1. CaYPt2 [Fm-3m], (110) surface, 4.9 Å film: r2SCAN+SOC calculated band gap Eg 0.00 eV
2. Sc8Hf2Zr [P-1]: GGA-PBEsol (remark: doubtful: it relaxed to a cell whose proportions differ from the given one's by over 8%) calculated band gap Eg 0.00 eV
3. ordered GeS0.25Se0.75 [P21/m, No. 11], free-standing 2D crystal, 2 layers: HSE calculated band gap Eg 1.71 eV [experiment: GeS0.25Se0.75 (alloy, Pnma): band gap 1.27 eV (nanostructure, diffuse reflectance)]
4. Ni3AgAl4 [Im-3m, No. 229]: r²SCAN calculated band gap Eg 0.00 eV
5. BaRhAg2In4 [R-3m, No. 166], (11-20) surface, 6.9 Å film: HSE calculated band gap Eg 0.00 eV
6. MgLaZnIn2 [I-4m2]: r2SCAN+rVV10 calculated band gap Eg 0.00 eV
7. Heusler MgPd2Sb: HSE calculated band gap Eg 0.00 eV
8. YMn2Ge2 [I4/mmm, No. 139]: HSE calculated band gap Eg 0.00 eV
9. MgSn5 [P-62m], (10-10) surface, 14.8 Å film: HSE calculated band gap Eg 0.00 eV
10. silver gallium oxide (AgGaO2) [Pna21, No. 33], (100) surface, 10.9 Å film: r2SCAN+rVV10 calculated band gap Eg 0.49 eV [experiment: bulk AgGaO2 (Pna21): band gap 2.19 eV (powder)]
11. BaPd2Au [R-3m, No. 166], (10-10) surface, 5.3 Å film: GGA-PBEsol calculated band gap Eg 0.00 eV
12. YHf2N3 [P-3m1, No. 164], (11-20) surface, 4.9 Å film: HSE calculated band gap Eg 0.00 eV
13. W2S3Te [Cm]: HSE06+D3(BJ) calculated band gap Eg 1.31 eV
14. Sc2Ge2Te5 [Cm], (010) surface, 11.7 Å film: HSE calculated band gap Eg 1.76 eV
15. MnCo [Pmma, No. 51], (100) surface, 7.8 Å film: r²SCAN calculated band gap Eg 0.00 eV
16. NiAu2In [I4/mmm], (100) surface, 8.1 Å film: r²SCAN calculated band gap Eg 0.00 eV
17. NbMoSi [P-62m, No. 189], (10-10) surface, 6.0 Å film: HSE calculated band gap Eg 0.00 eV
18. Bi3Se3O [P63/m, No. 176]: GAM calculated band gap Eg 0.00 eV
19. CsPbTlBr6 [P312], (11-20) surface, 11.3 Å film: HSEsol+SOC calculated band gap Eg 2.37 eV
20. Pb4S3Se [Pmmn], (001) surface, 16.8 Å film: MS0 calculated band gap Eg 1.16 eV
21. Mg2Zn3S4Te [R3m]: WC calculated band gap Eg 0.24 eV
22. BaTeSe2 [C2/c, No. 15], (001) surface, 3.6 Å film: r²SCAN calculated band gap Eg 1.42 eV
23. PdNiCu4, film, in (110) orientation,, about 9 Å thick: GGA-PBEsol calculated band gap Eg 0.00 eV
24. HfZr2PtAuNiAl3 [Imm2, No. 44]: HSE calculated band gap Eg 0.00 eV
25. La4Y2C3Se3 [C2/m, No. 12]: HSE calculated band gap Eg 0.41 eV
26. Mg2ZnN2 [C2/m, No. 12]: HISS calculated band gap Eg 2.35 eV
27. Ti2Nb2In [C2/m, No. 12], (010) surface, 11.1 Å film: r²SCAN calculated band gap Eg 0.00 eV
28. Ru3Ir [P-6m2, No. 187]: HSE calculated band gap Eg 0.00 eV
29. Mg2Pd3AuZn10 [Cm, No. 8]: HSE calculated band gap Eg 0.00 eV
30. ZrNbRuC [P-6m2, No. 187]: EV93 calculated band gap Eg 0.00 eV
31. anticotunnite lithium oxide, (010) surface, 6.2 Å film: HSE calculated band gap Eg 3.77 eV [experiment: bulk Li2O (Fm-3m): band gap 8.0 eV (single crystal)]
32. ordered RuGe0.5Sn0.5 [P4/mmm, No. 123], (110) surface, 8.7 Å film: v2-sregTM calculated band gap Eg 0.00 eV